AuCuO in No. 67 was studied in PBEsol+D3(BJ) (remark: doubtful: it includes the strain energy of another functional's geometry), where its formation energy per atom equals 0.02 eV atom⁻¹.
Within PET-OMat-S (machine-learned potential), Cu2Al3 in R-3m is found to have a formation energy per atom of -0.11 eV atom⁻¹.
Within revPBE, niobium phosphide (NbP) in No. 225 is found to have a formation energy per atom of -0.62 eV atom⁻¹.
Within PET-OMat-S (machine-learned potential), TaSnS4 in P2/m (remark: doubtful: it includes the strain energy of another functional's geometry) is found to have a formation energy per atom of -0.67 eV atom⁻¹.
AlGa2BN4 in No. 6 was studied in optB88-vdW (remark: doubtful: it includes the strain energy of another functional's geometry), where its formation energy per atom equals -1.02 eV atom⁻¹.
Within r²SCAN+SOC, NbZrTi2Si8 in No. 38 (remark: doubtful: it includes the strain energy of another functional's geometry) is found to have a formation energy per atom of -0.53 eV atom⁻¹.
CaTe3 in P4/mmm was studied in r²SCAN (remark: doubtful: it includes the strain energy of another functional's geometry), where its formation energy per atom equals -0.86 eV atom⁻¹.
Within r²SCAN+rVV10, ordered TiSe1.5Te0.5 in No. 156 (remark: doubtful: it includes the strain energy of another functional's geometry) is found to have a formation energy per atom of -1.04 eV atom⁻¹.
Within GGA-PBE, ZrPtSi in No. 216 is found to have a formation energy per atom of -1.03 eV atom⁻¹.
Within MACE-MPA-0 (machine-learned potential), AgAu2Sn in No. 216 is found to have a formation energy per atom of -0.03 eV atom⁻¹.
Within GGA-PBEsol, Al2SeS in Pmn21 is found to have a formation energy per atom of -0.70 eV atom⁻¹.
Within RPBE, InAlO3 in No. 194 (remark: doubtful: it includes the strain energy of another functional's geometry) is found to have a formation energy per atom of -2.03 eV atom⁻¹.
NbGaP in No. 189 was studied in SCAN (remark: doubtful: it includes the strain energy of another functional's geometry), where its formation energy per atom equals -0.30 eV atom⁻¹.
Within PBEsol+D3(BJ), Mg3ZnSn2O8 in No. 166 is found to have a formation energy per atom of -2.22 eV atom⁻¹.
IrTe2 in Pnnm was studied in SCAN (remark: doubtful: it includes the strain energy of another functional's geometry), where its formation energy per atom equals -0.29 eV atom⁻¹.
Within SevenNet-0 (machine-learned potential), CaYPS in No. 123 is found to have a formation energy per atom of -1.81 eV atom⁻¹.
zinc-blende Si0.5Ge0.5 in No. 216 was studied in r²SCAN, where its formation energy per atom equals 0.01 eV atom⁻¹.
Within PET-OMat-S (machine-learned potential), Y2ScAlN4 in R-3m is found to have a formation energy per atom of -1.56 eV atom⁻¹.
Within GGA-PBEsol, Sr2PdAu3Ge4 in Ibam (Ibam order with 25% unlike pairs) is found to have a formation energy per atom of -0.58 eV atom⁻¹.
Ba2AsVO6 in No. 38 was studied in GGA-PBEsol, where its formation energy per atom equals -2.32 eV atom⁻¹.
K4NCl in No. 187 was studied in rev-vdW-DF2, where its formation energy per atom equals -0.29 eV atom⁻¹.
Within MACE-MPA-0 (machine-learned potential), Na4CuO3 in No. 9 is found to have a formation energy per atom of -1.20 eV atom⁻¹.
Within GGA-PBE, DyNi4As2 in No. 136 is found to have a formation energy per atom of -0.63 eV atom⁻¹.
Within MACE-MPA-0 (machine-learned potential), lanthanum niobate (LaNbO4) in No. 26 is found to have a formation energy per atom of -3.18 eV atom⁻¹.
CoPtCuNi in No. 99 was studied in GGA-PBEsol (remark: doubtful: it includes the strain energy of another functional's geometry), where its formation energy per atom equals 0.04 eV atom⁻¹.
CdSnSe2 in No. 187 was studied in MACE-MPA-0 (machine-learned potential) (remark: doubtful: it includes the strain energy of another functional's geometry), where its formation energy per atom equals -0.34 eV atom⁻¹.
Within PET-OMAD-S (machine-learned potential), Al5InP6 in No. 157 is found to have a formation energy per atom of -0.50 eV atom⁻¹.
Within GGA-PBE, Hf2Si2Ge3C in No. 42 is found to have a formation energy per atom of 0.18 eV atom⁻¹.
NaAgCl2 in P3m1 was studied in r²SCAN, where its formation energy per atom equals -1.35 eV atom⁻¹.
Within r²SCAN, cubic lanthanum gallate is found to have a formation energy per atom of -2.97 eV atom⁻¹.
BaMn2SnO6 in P4/mmm was studied in GGA-PBEsol, where its formation energy per atom equals -1.87 eV atom⁻¹.
Within GGA-PBEsol, MgPt in No. 198 is found to have a formation energy per atom of -0.67 eV atom⁻¹. In the lab, it shows a formation enthalpy of -157 kJ/mol (give or take 0.022, at 298 K, by solution calorimetry).